Calculated properties

LiNiPdO$_{4}$ [Imma] / r²SCAN+U / volume per atom: 10.3 A^3/atom
Mg$_{2}$InUS$_{6}$ [R3] / DFT-r2SCAN / volume per atom: 22.0 A^3/atom
NiAu$_{5}$ [Amm2] / DFT-r2SCAN / volume per atom: 16.6 A^3/atom
BaLaAuSe$_{3}$ [Cmcm] / r²SCAN+rVV10 / volume per atom: 28.2 A^3/atom
NaNb$_{2}$PS$_{10}$ [C2/c] / r²SCAN+rVV10 / volume per atom: 22.3 A^3/atom
RuGe [Pnma] / DFT-r2SCAN / volume per atom: 14.7 A^3/atom
Zr$_{2}$Pd$_{5}$Pt [Pbam] / DFT-r2SCAN / volume per atom: 16.0 A^3/atom
Li$_{2}$Fe(AsO$_{4}$)(CO$_{3}$) [P2$_{1}$/m] / r²SCAN+U / volume per atom: 11.7 A^3/atom
ZrS$_{2}$Br$_{2}$ [P$\bar{1}$] / r²SCAN+rVV10 / volume per atom: 26.3 A^3/atom
RbBi(SO$_{4}$)$_{2}$ [R$\bar{3}$] / DFT-r2SCAN / volume per atom: 15.5 A^3/atom
Ag$_{6}$Au$_{5}$Zn [C2/m] / DFT-r2SCAN / volume per atom: 17.1 A^3/atom
MgPt$_{2}$Ag [P4/mmm] / DFT-r2SCAN / volume per atom: 15.8 A^3/atom
Pd$_{6}$SnBi [P4/mmm] / DFT-r2SCAN / volume per atom: 16.6 A^3/atom
Sc5Pd2Au [I4/mcm] / DFT-r2SCAN / volume per atom: 20.2 A^3/atom
YbS2 [P-1] / DFT-r2SCAN / volume per atom: 21.2 A^3/atom; vs measured: YbS2 (P4/nmm): volume 19.06 Å³/atom (diffraction)
NaTiCl$_{2}$F$_{2}$ [C2/c] / r²SCAN+U / volume per atom: 19.7 A^3/atom
Na$_{2}$TbScSe$_{4}$ [P2/m] / DFT-r2SCAN / volume per atom: 24.4 A^3/atom
KPb2Cl6 [P42/mnm] / r²SCAN+rVV10 / volume per atom: 32.6 A^3/atom
BaV$_{2}$F$_{8}$ [C2/m] / r²SCAN+U / volume per atom: 13.5 A^3/atom
VFe$_{2}$Al$_{5}$ [I4/mmm] / DFT-r2SCAN / volume per atom: 13.6 A^3/atom
Au$_{14}$InSn [P4/mmm] / DFT-r2SCAN / volume per atom: 18.1 A^3/atom
Na$_{2}$MnUSe$_{4}$ [P2/m] / DFT-r2SCAN / volume per atom: 24.5 A^3/atom
Rb2K3AtO6 [C2/m] / DFT-r2SCAN / volume per atom: 18.7 A^3/atom
La3CuO6 [Cmc21] / DFT-r2SCAN / volume per atom: 15.8 A^3/atom
Mg$_{4}$Al$_{3}$ [P6$_{3}$/m] / DFT-r2SCAN / volume per atom: 19.4 A^3/atom
SrCa$_{2}$InO [P4/mmm] / r²SCAN+rVV10 / volume per atom: 24.4 A^3/atom
RbC$_{8}$ [Fddd] / DFT-r2SCAN / volume per atom: 13.3 A^3/atom
PtRhTe$_{2}$ [R3m] / r²SCAN+rVV10 / volume per atom: 22.5 A^3/atom
Fr$_{2}$GaAlSe$_{4}$ [C2] / r²SCAN+rVV10 / volume per atom: 34.5 A^3/atom
C8H8Br2Pt [P21/c] / r²SCAN+rVV10 / volume per atom: 11.7 A^3/atom
CeIrSb [Pnma] / DFT-r2SCAN / volume per atom: 22.4 A^3/atom
AcPtAl$_{4}$Si$_{2}$ [P4/mmm] / DFT-r2SCAN / volume per atom: 18.9 A^3/atom